| Formula | Symmetry | Functional | Remark | Result | experiment |
|---|---|---|---|---|---|
| tetragonal MgNiO2 | P4/mmm, no. 123 | GGA-PBE | - | largest local moment 1.35 μ_B; saturation magnetisation μ_0M_s 0.00 T; lowest energy among non-FM spin configurations, referenced to FM -361 meV per magnetic atom | - |
| orthorhombic NiTcO3 | Pnna, no. 52 | r2SCAN+U | - | largest local moment 1.67 μ_B; saturation magnetisation μ_0M_s 0.00 T; lowest energy among non-FM spin configurations, referenced to FM -101 meV per magnetic atom | - |
| trigonal Na2TcI6 | P-31m, no. 162 | r2SCAN+rVV10 | - | largest local moment 2.23 μ_B; saturation magnetisation μ_0M_s 0.00 T; lowest energy among non-FM spin configurations, referenced to FM -22 meV per magnetic atom | - |
| monoclinic NaNi5O6 | C2/m, no. 12 | r2SCAN meta-GGA | - | largest local moment 1.58 μ_B; saturation magnetisation μ_0M_s 0.11 T; magnitude of the spin polarisation of the Fermi-level density of states 100 %; lowest energy among non-FM spin configurations, referenced to FM -81 meV per magnetic atom | - |
| tetragonal NaLaFe4P4 | P4/mmm, no. 123 | r2SCAN+rVV10 | - | largest local moment 2.21 μ_B; saturation magnetisation μ_0M_s 0.00 T; magnitude of the spin polarisation of the Fermi-level density of states 0.0 %; lowest energy among non-FM spin configurations, referenced to FM -82 meV per magnetic atom | - |
| orthorhombic PbEu3S4 | Cmmm, no. 65 | r2SCAN+rVV10 | - | largest local moment 6.80 μ_B; saturation magnetisation μ_0M_s 1.20 T; magnitude of the spin polarisation of the Fermi-level density of states 100 %; lowest energy among non-FM spin configurations, referenced to FM 11 meV per magnetic atom | - |
| Ti3Fe13Co4 | I4/mcm | r2SCAN meta-GGA | - | largest local moment 3.00 μ_B; saturation magnetisation μ_0M_s 1.84 T; magnitude of the spin polarisation of the Fermi-level density of states 31 %; lowest energy among non-FM spin configurations, referenced to FM 49 meV per magnetic atom | - |
| Nb2V3MoFe3 | Imma | r2SCAN meta-GGA | - | largest local moment 2.20 μ_B; saturation magnetisation μ_0M_s 0.49 T; magnitude of the spin polarisation of the Fermi-level density of states 19 %; lowest energy among non-FM spin configurations, referenced to FM 17 meV per magnetic atom | - |
| NiAs-type CrTe | - | GGA-PBE | - | largest local moment 3.64 μ_B; saturation magnetisation μ_0M_s 0.97 T; magnitude of the spin polarisation of the Fermi-level density of states 37 %; lowest energy among non-FM spin configurations, referenced to FM 9 meV per magnetic atom | ordered moment = 2.45 μB (NiAs type, for Cr), saturation magnetisation = 0.31 T (NiAs type, 293 K) |
| Ba7Co2O10 | I4/mmm | r2SCAN meta-GGA | - | largest local moment 2.65 μ_B; saturation magnetisation μ_0M_s 0.00 T | - |
| monoclinic CaNi2AlO6 | C2, no. 5 | r2SCAN+rVV10 | the magnetic order is undecided | largest local moment 0.81 μ_B; saturation magnetisation μ_0M_s 0.10 T; lowest energy among non-FM spin configurations, referenced to FM 0.0 meV per magnetic atom | - |
| tetragonal MnHfO2F2 | I41md, no. 109 | r2SCAN+U | - | largest local moment 4.26 μ_B; saturation magnetisation μ_0M_s 0.00 T; lowest energy among non-FM spin configurations, referenced to FM -2 meV per magnetic atom | - |
| rhombohedral Y2MoBe4S | R-3m, no. 166 | r2SCAN meta-GGA | the magnetic order is undecided | largest local moment 0.24 μ_B; saturation magnetisation μ_0M_s 0.03 T; magnitude of the spin polarisation of the Fermi-level density of states 43 %; lowest energy among non-FM spin configurations, referenced to FM 1 meV per magnetic atom | - |
| CaEu2H4Br2 | I4/mmm | r2SCAN meta-GGA | - | largest local moment 6.70 μ_B; saturation magnetisation μ_0M_s 0.98 T; lowest energy among non-FM spin configurations, referenced to FM 1 meV per magnetic atom | - |
| tetragonal LiMn2F6 | P42/mnm, no. 136 | GGA-PBE | - | largest local moment 3.72 μ_B; saturation magnetisation μ_0M_s 0.98 T; magnitude of the spin polarisation of the Fermi-level density of states 100 %; lowest energy among non-FM spin configurations, referenced to FM 4 meV per magnetic atom | - |
| tetragonal K3CrO4 | I-42m, no. 121 | r2SCAN+U | the magnetic order is undecided | largest local moment 0.78 μ_B; saturation magnetisation μ_0M_s 0.00 T; lowest energy among non-FM spin configurations, referenced to FM -1 meV per magnetic atom | - |
| cubic Cs2NaCeF6 | Fm-3m, no. 225 | r2SCAN meta-GGA | - | largest local moment 0.93 μ_B; saturation magnetisation μ_0M_s 0.06 T; lowest energy among non-FM spin configurations, referenced to FM 0.0 meV per magnetic atom | - |
| tetragonal RbFePdF6 | P42/mmc, no. 131 | r2SCAN+U | - | largest local moment 4.01 μ_B; saturation magnetisation μ_0M_s 0.00 T; lowest energy among non-FM spin configurations, referenced to FM -90 meV per magnetic atom | - |
| laihunite (Fe3Si2O8) | - | r2SCAN meta-GGA | - | largest local moment 3.79 μ_B; saturation magnetisation μ_0M_s 0.00 T; lowest energy among non-FM spin configurations, referenced to FM -83 meV per magnetic atom | - |
| orthorhombic CeUNi2Al | Cmmm, no. 65 | r2SCAN meta-GGA | the magnetic order is undecided | largest local moment 1.89 μ_B; saturation magnetisation μ_0M_s 0.29 T; magnitude of the spin polarisation of the Fermi-level density of states 2 %; lowest energy among non-FM spin configurations, referenced to FM 0.4 meV per magnetic atom | - |
| CoNi4Sn | F-43m | r2SCAN meta-GGA | - | largest local moment 1.85 μ_B; saturation magnetisation μ_0M_s 0.53 T; magnitude of the spin polarisation of the Fermi-level density of states 53 %; lowest energy among non-FM spin configurations, referenced to FM 6.2 meV per magnetic atom | - |
| hexagonal Fe3VS4 | P63mc, no. 186 | r2SCAN+rVV10 | - | largest local moment 3.20 μ_B; saturation magnetisation μ_0M_s 0.00 T; lowest energy among non-FM spin configurations, referenced to FM -226 meV per magnetic atom | - |
| rhombohedral RuTc(PO4)3 | R-3, no. 148 | r2SCAN meta-GGA | - | largest local moment 1.64 μ_B; saturation magnetisation μ_0M_s 0.00 T; lowest energy among non-FM spin configurations, referenced to FM -81.3 meV per magnetic atom | - |
| monoclinic KRuO2 | C2/m, no. 12 | r2SCAN+rVV10 | the magnetic order is undecided | largest local moment 0.64 μ_B; saturation magnetisation μ_0M_s 0.23 T; magnitude of the spin polarisation of the Fermi-level density of states 100 %; lowest energy among non-FM spin configurations, referenced to FM 0.0 meV per magnetic atom | - |
| cubic Cu4CrBr7 | F-43m, no. 216 | r2SCAN+U | - | largest local moment 3.54 μ_B; saturation magnetisation μ_0M_s 0.11 T; magnitude of the spin polarisation of the Fermi-level density of states 93 %; lowest energy among non-FM spin configurations, referenced to FM 31 meV per magnetic atom | - |
| Pa3TiSb5 | P63/mcm | r2SCAN+rVV10 | - | largest local moment 1.06 μ_B; saturation magnetisation μ_0M_s 0.25 T; magnitude of the spin polarisation of the Fermi-level density of states 76 %; lowest energy among non-FM spin configurations, referenced to FM 17 meV per magnetic atom | - |
| orthorhombic TlFe4Te5 | Pmm2, no. 25 | r2SCAN meta-GGA | - | largest local moment 2.90 μ_B; saturation magnetisation μ_0M_s 0.00 T; magnitude of the spin polarisation of the Fermi-level density of states 0.0 %; lowest energy among non-FM spin configurations, referenced to FM -24.9 meV per magnetic atom | - |
| monoclinic Rb2CrMoCl6 | C2/c, no. 15 | r2SCAN+U+rVV10 | - | largest local moment 3.41 μ_B; saturation magnetisation μ_0M_s 0.00 T; lowest energy among non-FM spin configurations, referenced to FM -45 meV per magnetic atom | - |
| hexagonal HfFe6Ge6 | P6/mmm, no. 191 | r2SCAN meta-GGA | - | largest local moment 2.52 μ_B; saturation magnetisation μ_0M_s 0.00 T; magnitude of the spin polarisation of the Fermi-level density of states 0.0 %; lowest energy among non-FM spin configurations, referenced to FM -34 meV per magnetic atom | ordered moment = 1.9 μB (for Fe, powder neutron diffraction at low temperature) |
| tetragonal YFe8Si4 | I4/mmm, no. 139 | r2SCAN meta-GGA | - | largest local moment 2.68 μ_B; saturation magnetisation μ_0M_s 1.33 T; magnitude of the spin polarisation of the Fermi-level density of states 45 %; lowest energy among non-FM spin configurations, referenced to FM 6 meV per magnetic atom | - |
| cubic Ac2CoMnO6 | Fm-3m, no. 225 | r2SCAN+U | - | largest local moment 2.78 μ_B; saturation magnetisation μ_0M_s 0.57 T; lowest energy among non-FM spin configurations, referenced to FM 25 meV per magnetic atom | - |
| tetragonal AcMnAs2 | P4/nmm, no. 129 | r2SCAN meta-GGA | - | largest local moment 3.86 μ_B; saturation magnetisation μ_0M_s 0.00 T; magnitude of the spin polarisation of the Fermi-level density of states 0.0 %; lowest energy among non-FM spin configurations, referenced to FM -53 meV per magnetic atom | - |